When Al5N2P3 (Imm2) is calculated with HSE (remark: doubtful: it includes the strain energy of another functional's geometry), the formation energy from the elements is -0.84 eV per atom.

We ran PET-OMat-S (machine-learned potential) on trigonal YSc3In2N6 (P3m1) and found that its volume is 12.5 Å3/atom.

When Ag2AsS3 (Imm2) (-4.5% biaxial strain in the (100) plane) is calculated with PET-OMat-S (machine-learned potential), the softest optical mode frequency at q = 0 (negative if unstable) is 41.27 cm-1.

We ran r²SCAN on monoclinic Sr2ZrPbO6 (Pm) and found that its formation energy from the elements is -2.63 eV per atom.

We ran TM on tetragonal Mg2LaZn2 (I4/mmm) (-3% biaxial strain in the (110) plane) and found that its volume is 21.4 Å3/atom.

We ran SevenNet-0 (machine-learned potential) on monoclinic ordered In0.25Ga0.5Al0.25Sb0.5As0.5 (Cm) (-3% uniaxial strain along [001], other dimensions held) (remark: without LO-TO splitting) and found that its maximum zone-center phonon frequency (no LO-TO splitting) is 311 cm-1.

When trigonal YScCu2Ga2 (P-3m1) (at 9 GPa) is calculated with r²SCAN, the dilatation ΔV/V is -7.793 %.

We ran rVV10 on Al3B2As5 (Imm2) (on the lattice of Ga3B2As5) and found that its calculated lowest direct bandgap is 0.813 eV.

When C54 RuAl2 (-1.5% uniaxial strain along [010]) is calculated with r²SCAN, the calculated band-gap energy is 0.16 eV. In experiments on unstrained RuAl2 (Fddd), the band gap is 0.3 eV (polycrystal, 95% dense, Arrhenius fit of resistivity above 500 K).

When rhombohedral Na2MgC2O6 (R-3) is calculated with r²SCAN, the a is 4.924 Å, the unit cell dimension c is 16.18 Å, the crystallographic density D_x is 2.791 g/cm3 and the nearest-neighbor distance averaged over all atoms is 1.549 Å. Measurements on it find a = 4.946, c = 16.422 Å (diffraction) and a density of 2.74 g/cm³ (eitelite).

We ran GAM on Pt3Cd (Pm-3m) (+1.6% biaxial strain in the (001) plane, other dimensions held) and found that its N(E) within ~0.2 eV of E_F is 1.082 states/eV per atom, its average band velocity magnitude at E_F is 3.586 10⁵ m/s, its strain energy per atom is 7.843 meV atom⁻¹ and its average of the two in-plane principal stresses (tension taken as positive) is 4.749 GPa.

We ran r²SCAN on hexagonal ScZrAg4Ga2 (P-6m2) and found that its phonon-induced electrical resistivity parallel to the basal plane at 300 K is 24.29 μΩ-cm, its c-axis resistivity due to electron-phonon scattering at 300 K is 112.3 μΩ-cm, its dimensionless electron–phonon coupling λ_el-ph is 0.303 and its electron MFP at 300 K is 7.997 nm.